Within DFT (LDA), tetragonal CdKF2Br in P4/mmm, tetragonal is found to have a calculated band gap of 2.2 eV.
Within DFT (LDA), tetragonal aluminum nitride (AlN) in P42/mnm, tetragonal is found to have a calculated band gap of 3.9 eV. Experiment gives AlN (hexagonal, P63mc) a band gap of 6.0 eV.
Ge3Pb11 in R3m was studied in DFT-HSE06, where its calculated band gap equals 0.0 eV.
Within MS1, orthorhombic HfPb2OS3 in Immm, orthorhombic is found to have a calculated band gap of 1.0 eV.
tetragonal Ag5ScSi in P4/mmm, tetragonal (on the lattice of ScPt5Si) was studied in DFT-HSE06, where its calculated band gap equals 0.0 eV.
monoclinic calcium peroxide (CaO2) in C2/c, monoclinic was studied in DFT-r2SCAN, where its calculated band gap equals 3.7 eV.
Within HISS, monoclinic GaInCdSe2Te2 in C2, monoclinic (at 3 GPa) is found to have a calculated band gap of 2.2 eV.
trigonal GeSSe in P-3m1, trigonal was studied in r2SCANh, where its calculated band gap equals 0.8 eV.
Within HSE12+SOC, orthorhombic WNb2CN2 in Amm2, orthorhombic (+1.5% shear strain between [010] and [001]) is found to have a calculated band gap of 0.0 eV.
ZrAgAu in I4mm (on the lattice of TiAgAu) was studied in DFT-HSE06, where its calculated band gap equals 0.0 eV.
Ag2Te2S in C2/m was studied in DFT (LDA), where its calculated band gap equals 0.0 eV.
Within DFT-HSE06, face-centered cubic iridium (+1.6% biaxial strain in the (111) plane) is found to have a calculated band gap of 0.0 eV. In the lab, unstrained Ir (Fm-3m) shows a band gap of 0 eV (a metal, no gap).